Simulation summary

[r2SCAN] μ-Nb7Co6, uniaxially strained by +1% along [1-100]: lattice constant c = 25.76 Å, density = 9.067 g/cm³, mean distance to the nearest neighbour = 2.527 Å, shortest distance from Nb to its first shell of neighbours = 2.498 Å, longest distance from Nb to its first shell of neighbours = 3.170 Å, mean transverse strain = -0.257 %
[r2SCAN] Zr5N4 (R-3m, rhombohedral) (remark: doubtful: two programs disagree under PBEsol): lattice constant c = 39.88 Å
[r2SCAN] Ti5Al2C3 (R-3m, rhombohedral), uniaxially strained by +2% along [11-20]: lattice constant c = 48.35 Å, density = 4.107 g/cm³, mean distance to the nearest neighbour = 2.252 Å, shortest distance from C to its first shell of neighbours = 2.064 Å, longest distance from C to its first shell of neighbours = 2.211 Å, mean transverse strain = -0.355 % [experiment: unstrained Ti5Al2C3 (R-3m): a = 3.064, c = 48.23 Å (powder, X-ray diffraction)]
[PBEsol] Mn3Pt (P-4m2, tetragonal), biaxially strained by +4.5% in the (100) plane: lattice constant c = 3.920 Å, density = 11.34 g/cm³, mean distance to the nearest neighbour = 2.569 Å, shortest distance from Mn to its first shell of neighbours = 2.550 Å, longest distance from Mn to its first shell of neighbours = 2.839 Å, strain normal to the (100) plane = -4.074 %
[r2SCAN+D3(BJ)] CdAl2SnO6 (P-3m1, trigonal), biaxially strained by +2% in the (0001) plane (remark: doubtful): lattice constant c = 12.54 Å, strain normal to the (0001) plane = -6.218 %
[r2SCAN] MgScAl6 (P4/mmm, tetragonal), biaxially strained by +0.5% in the (001) plane (remark: doubtful: the k-mesh, or the interpolation on it, may be too coarse): lattice constant c = 4.084 Å, shortest distance from Mg to its first shell of neighbours = 2.893 Å, longest distance from Mg to its first shell of neighbours = 2.912 Å
[r2SCAN] Ba3SrTa4Ir4 (I4mm) (remark: doubtful): lattice constant c = 15.92 Å
[HSE06] Sr2Sc2O5 (P4/mmm, tetragonal), biaxially strained by -1.5% in the (100) plane: lattice constant c = 7.734 Å, density = 4.481 g/cm³, mean distance to the nearest neighbour = 2.167 Å, shortest distance from Sc to its first shell of neighbours = 1.937 Å, longest distance from Sc to its first shell of neighbours = 2.081 Å, strain normal to the (100) plane = 1.742 %